## TiSnPtS<sub>6</sub> [P3m1, No. 156], -0.8% (0001) biaxial strain
r²SCAN+rVV10 results
out-of-plane strain normal to (0001): 0.735 %

## HfZrGe2As2 [P4mm]
PET-OMAD-S (machine-learned potential) results
K<sub>0</sub>: 115 GPa

## MgPtNiIn [F-43m, No. 216], at p = 6 GPa
WC+SOC results
DOS near E<sub>F</sub> (about ±0.2 eV): 0.493 states/eV per atom
average electron speed at the Fermi level: 6.701 10⁵ m/s

## CaPdSi<sub>3</sub> [Cmmm, No. 65]
DFT (PBEsol) results
heat of formation: -0.55 eV atom⁻¹

## As<sub>4</sub>N<sub>6</sub>O [Pnnm, No. 58]
DFT (PBEsol) results
remark: doubtful
m<sub>h</sub>* (harmonic average over directions): 3.801 m₀

## Sr<sub>3</sub>Bi<sub>2</sub>O<sub>4</sub>Te<sub>2</sub> [R-3m, No. 166]
r²SCAN+D3(BJ) results
D<sub>calc</sub>: 6.962 g/cm3
mean nearest-neighbor separation: 2.685 angstrom
cell length a: 3.837 angstrom
lattice parameter c: 56.13 angstrom
O-site bond length averaged over the 6 nearest neighbours: 2.635 angstrom

## Mo4N3 [C2/m]
DFT (PBEsol) results
heat of formation: -0.46 eV atom⁻¹

## HfVZr<sub>3</sub>S<sub>10</sub> [P3m1, No. 156]
rev-vdW-DF2 results
magnetization M: 0.07 μ_B/atom

## Sr<sub>5</sub>Ag [P4/mmm, No. 123], +2% (100) biaxial strain
hybrid DFT (HSE06) results
computed electronic band gap: 0.00 eV

## α-Bi2SeO5 [Aem2]
PET-OMat-S+D3(BJ) (machine-learned potential) results
atomic volume: 16.1 Å^3/atom
experimental value: volume = 15.91 Å³/atom (293 K, diffraction)

## Bi3SbS3Te3 [Pm]
r²SCAN+rVV10 results
remark: doubtful
m<sub>h</sub>* (harmonic average over directions): 0.403 m₀

## Ti<sub>3</sub>NbW<sub>2</sub>Ag<sub>2</sub> [Pmm2, No. 25], at p = 3 GPa
SOGGA results
DOS near E<sub>F</sub> (about ±0.2 eV): 0.932 states/eV per atom